Computed values

GaN2Sc [P3m1]
functional: DFT (PBEsol)
atomic volume: 12.8 A^3/atom

Ge3N8Si3 [Pm], +1.5% equibiaxial strain in (001), other strain components zero
functional: SCAN
mh* (harmonic average over directions): 1.208 m₀

Mg2O4Ru [Cmce]
functional: SevenNet-0 (machine-learned potential)
atomic volume: 11.5 A^3/atom

CuF2 [Pbca], -1% uniaxial strain parallel to [100]
functional: r²SCAN+rVV10
maximum local spin moment: 0.744 Bohr magnetons
energy relative to the unstrained structure: 0.281 meV/atom
σ_uniaxial (tensile > 0): -0.814 GPa
experiment: unstrained CuF2 (monoclinic distorted rutile, P21/c): ordered moment = 0.75 μB (for Cu, neutron powder diffraction)